Measurements on AgAlO2 (P63/mmc) find a volume of 11.09 Å³/atom (diffraction). Calculations on AgAlO2 (P63/mmc) with DFT (r2SCAN) yield a cell volume per atom of 11.0 Å³ per atom.
With DFT (PBEsol), we obtain for Ca1 N1 Nb1 O2 (P4mm, No. 99) a cell volume per atom of 13.4 Å³ per atom.
Calculations on LiS8 (P-1) with rVV10 yield a cell volume per atom of 21.5 Å³ per atom.
With DFT (r2SCAN), we obtain for K1 Na1 S1 (P4/nmm, No. 129) a cell volume per atom of 25.8 Å³ per atom.
With DFT (r2SCAN), we obtain for Al2 Cd2 Se6 Zn1 (P1, No. 1) a cell volume per atom of 26.5 Å³ per atom.
Calculations on Sb2SnSe5 (P1) with r2SCAN+D3(BJ) yield a cell volume per atom of 33.4 Å³ per atom.
With r2SCAN-L, we obtain for Au1 Li1 P2 (C2/m, No. 12) a cell volume per atom of 19.0 Å³ per atom.
Calculations on Se3 Sr2 (I4<sub>1</sub>md, No. 109) (at p = 2 GPa) with mBEEF yield a cell volume per atom of 27.9 Å³ per atom.
Calculations on NaLi2Zr3Rh3Sn3 (Imm2) (at 12 GPa) with PET-MAD-S 1.6+D3(BJ) (machine-learned potential) yield a cell volume per atom of 15.6 Å³ per atom.
With SCAN, we obtain for Mo1 Nb1 Pd1 Zr1 (F-43m, No. 216) a cell volume per atom of 17.3 Å³ per atom.
Calculations on Cs2RbGaF6 (Fm-3m) with SevenNet-l3i5 (machine-learned potential) yield a cell volume per atom of 20.3 Å³ per atom.
With hybrid DFT (HSE06), we obtain for Fe3Co4Ge (P4/mmm) a cell volume per atom of 11.8 Å³ per atom.